Calculated properties

[r²SCAN+D3(BJ)] In5GaSe6 (space group Cm, #8): lattice constant a = 20.37 Å, lattice constant b = 3.974 Å, lattice constant c = 9.549 Å, density = 5.385 g/cm³, mean distance to the nearest neighbour = 2.594 Å, β of the conventional cell = 116.9 °
[PBE] MgNiF4 (space group Cmmm, #65), (1 0 0) facet, 13.2-Å-thick slab: mean distance to the nearest neighbour = 1.984 Å, distance between the film's outermost nuclei = 12.54 Å, shortest distance between two atoms = 1.917 Å
[SevenNet-0 (machine-learned potential)] strontiofluorite (SrF2), (1 1 0) facet, 6.1-Å-thick slab: surface energy = 0.6 J/m2; vs experimental value: SrF2 (fluorite, Fm-3m): surface energy 0.42 J/m² (controlled cleavage)
[PBE] CaZrNP (space group R3m, #160), (11-20) facet, 5.3-Å-thick slab: ionization energy = 4.1 eV
[PBE] GeSi9 (space group R3m), P substituting for Si (site 4 of 9), 1 in 36: calculated widest gap near the Fermi level = 0.260 eV, calculated gap between filled and empty levels = 0.000 eV
[PBE+D3] Mg3SnSi2N6 (space group P31m): volume = 12 Å³/atom
[MACE-MPA-0+D3(BJ) (machine-learned potential)] In2Ga6Se5S3 (space group P3m1, #156): elastic constant C44 = 11.71 GPa, Poisson's ratio (Hill average) = 0.253
[vdW-DF] Cd4ZnS3Se2 (space group Cm, #8), substitutional P impurity at the S site (site 1 of 3), sublattice concentration 1/9: calculated widest gap near the Fermi level = 0.788 eV, calculated gap between filled and empty levels = 0.000 eV
[MACE-MPA-0 (machine-learned potential)] kyanite (Al2SiO5), neutral O-site vacancy (site 5 of 10), 32-atom supercell, referenced to the pure elements: defect formation energy = 7.4 eV
[PBEsol] LiAg2Zn (space group Fm-3m, #225): lattice constant a = 6.207 Å, density = 8.001 g/cm³, mean distance to the nearest neighbour = 2.688 Å, mean distance from Zn to its 8 nearest neighbours = 2.688 Å
[HSE06] CdZnTe2 (space group I-42d, #122), (1 1 0) facet, 6.7-Å-thick slab: calculated band gap = 2.3 eV
[LDA] PdAs2 (space group Pa-3): density of states within about 0.4 eV of the Fermi level = 0.215 states/eV per atom
[PBEsol] CoNiSi4 (space group P4/mmm, #123), neutral Co-on-Ni antisite defect, 24-atom supercell, referenced to the pure elements: defect formation energy = -0.3 eV
[RPBE] TaWGe2Si2, (100) slab, approximately 8 Å thick, indexed in the ordered unit cell, with Pt on the outermost Ge sites: density of states within about 0.2 eV of the Fermi level = 0.666 states/eV per atom
[HSEsol] ScInO3 (space group R-3, #148), (0001) facet, 9.6-Å-thick slab: ionization energy = 7.4 eV
[PBE] K2AuSb (space group Cmcm, #63): volume = 35 Å³/atom
[PET-OMAD-S+D3(BJ) (machine-learned potential)] Cs5AgS3 (space group P-62m, #189): bulk modulus = 16 GPa
[PET-OMAD-S+D3(BJ) (machine-learned potential)] AgInI4 (space group P2/m, #10), nanosheet, thickness 1 layer: cleavage energy = 0.4 J/m2
[HSE06] BiSbTe3, substitutional Si impurity at the Bi site in a sheet, 12.5% Si-doped: calculated widest gap near the Fermi level = 0.457 eV, calculated gap between filled and empty levels = 0.394 eV, net spin moment of the cell = 1 μB, largest spin moment on one atom = 0.155 μB
[PBE] KI (space group Fm-3m), (001) surface, 14.0 Å film: surface energy = 0.1 J/m2; vs experimental value: surface energy 0.139 J/m² ((001) face, extrapolated to 0 K, cleavage or contact angle)
[PBE+D3(BJ)] SbAsP2 (space group P1), sheet, 1 layer: energy of formation = 0.3 eV/atom
[MACE-MPA-0 (machine-learned potential)] HfTa2C3 (space group I4/mmm, #139), (0 0 1) facet, 20.2-Å-thick slab: surface energy = 2.1 J/m2
[PBE] Hf3Ge2 (space group P4/mbm, #127), (1 0 0) facet, 7.2-Å-thick slab: density of states within about 0.2 eV of the Fermi level = 1.112 states/eV per atom
[optB88-vdW] HfSnS2Se2 (space group Pm), sheet, 2 layers (remark: doubtful): work function = 6.2 eV
[PBEsol] CaAgP (space group P-62m, #189): lattice constant a = 6.923 Å, lattice constant c = 4.144 Å, density = 5.181 g/cm³, mean distance to the nearest neighbour = 2.718 Å, mean distance from P to its 9 nearest neighbours = 2.812 Å; vs experimental value: a = 7.045, c = 4.174 Å (diffraction)
[PBEsol] NaAgCo2O4 (space group C2/m), (010) surface, 4.3 Å film: work function = 4.0 eV
[PBE] double perovskite Sr2NiMoO6 (space group I4/m, #87), neutral Sr-site vacancy, 40-atom simulation cell: net spin moment of the cell = 6 μB, largest spin moment on one atom = 1.253 μB
[PBEsol] Mg4ZnCdO6 (space group Cm, #8) (remark: doubtful): hole mass (harmonic mean over directions) = 1.175 m_e
[HSE06] chalcopyrite-type ZnGeP2, (1 1 0) facet, 9.7-Å-thick slab: calculated band gap = 1.4 eV; vs experimental value: bulk ZnGeP2 (chalcopyrite, I-42d): band gap 2.2 eV (298 K)
[PBEsol] rock-salt KF, (0 0 1) facet, 8.1-Å-thick slab: ionization energy = 5.8 eV; vs experimental value: KF (Fm-3m): ionisation energy 10.44 eV (photoelectric threshold)
[HSE06] chalcopyrite AgGaS2: calculated band gap = 2.1 eV; vs experimental value: band gap 2.62 eV (298 K)
[r2SCAN] AlSb, neutral Al-on-Sb antisite defect in a sheet, 36-atom simulation cell (remark: doubtful): work function = 4.1 eV